revPBE gives a thin film exposing the (110) face of BN (about 8 Å thick) an electron affinity of 3.97 eV.

LDA predicts that a sheet of alpha-GeSe [Pnma] (1 layer) has an electron affinity of 3.71 eV. As measured, GeSe (Pnma) has an electron affinity of 4.27 eV (ionisation energy less the band gap).